Formula & Symmetry & Case & expt. & Functional & Average volume per atom [Å3/atom] \\
\hline
L10 FePt & P4/mmm & at 6 GPa & FePt (P4/mmm) at ambient pressure: volume = 13.80 Å³/atom (diffraction) & MEAM (force field) & 13.0 \\
In4N2PAs & Pmm2 & - & - & DFT (LDA) & 20.0 \\
Hf2TaSe4Te2 & P3m1 & - & - & BEEF-vdW & 27.8 \\
Ba2AlTaO6 & Fm-3m & - & - & hybrid DFT (HSE06) & 12.6 \\
MoW2B6 & R-3m & - & - & DFT (r2SCAN) & 8.8 \\
TlAgS & P-6m2 & - & - & DFT-PBEsol & 23.2 \\
Zr5In & Cmmm & - & - & DFT (r2SCAN) & 22.8 \\
Na2CdCl4 & Cmmm & - & - & WC & 25.2 \\
MgWO4 & I4_1/a & - & MgWO4 (P2/c): volume = 10.98 Å³/atom (diffraction) & DFT (r2SCAN) & 10.9 \\
SrCaSb4 & P-1 & +0.5% biaxial strain in the (001) plane & - & DFT-PBEsol & 29.0 \\
Au2Ca2BiSb & P-4m2 & - & - & r2SCAN-L & 27.0 \\
CrB-type CaSi & Cmcm & -1% uniaxial strain along [100] & unstrained CaSi (Cmcm): volume = 24.22 Å³/atom (diffraction) & DFT (LDA) & 22.1 \\
FrInO2 & I-42d & - & - & SCAN+rVV10 & 21.4 \\
wurtzite CdS & - & -1% axial strain in the [11-20] direction & unstrained CdS (P63mc): volume = 25.12 Å³/atom (diffraction) & Stillinger-Weber (force field) & 24.7 \\
Mg2AlNbO6 & Fm-3m & - & - & DFT-PBEsol & 10.8 \\
Mg3CaO4 & Pmmm & - & - & rigid-ion Morse (force field) & 10.7 \\
In2Ga2PSb3 & P3m1 & - & - & PET-MAD-S 1.6 (machine-learned potential) & 29.5 \\
L12 NbRu3 & Pm-3m & -0.8% biaxial strain in the (111) plane & - & PET-OMat-S (machine-learned potential) & 14.7 \\
TaPd & P4/nmm & - & - & r2SCAN+SOC & 16.4 \\
CsRbCaThSe4 & P2/m & - & - & DFT (r2SCAN) & 33.8 \\
ErVO4 & I41/a & - & ErVO4 (I41/amd): volume = 13.17 Å³/atom (diffraction) & MACE-MPA-0 (machine-learned potential) & 12.1 \\
Pt2Zn5Au & I4/mmm & - & - & DFT (r2SCAN) & 14.6 \\
D019 MoCo3 & - & - & volume = 11.69 Å³/atom (diffraction) & DFT (r2SCAN) & 11.3 \\
Ti2RuZn & P4/mmm & +1% uniaxial strain along [001] & - & MS1 & 14.9 \\
Ta2NbIr & Fm-3m & - & - & mBEEF & 16.1 \\
TiSnS3Se & Pm & pressure: 4 GPa & - & r2SCAN+D3(BJ) & 20.1 \\
PtCu3Ag2 & P-3m1 & - & - & EAM (force field) & 14.2 \\
MgTiF6 & Fm-3m & - & - & DFT-PBEsol & 14.3 \\
NbV5Ir2 & P-4m2 & - & - & DFT (r2SCAN) & 14.1 \\
Ba2PtZnN & P4/mmm & - & - & DFT (LDA) & 24.1 \\
AuAlS2 & I-42d & - & - & DFT (LDA) & 20.2 \\
LuAuO2 & P63/mmc & - & - & hybrid DFT (HSE06) & 15.8 \\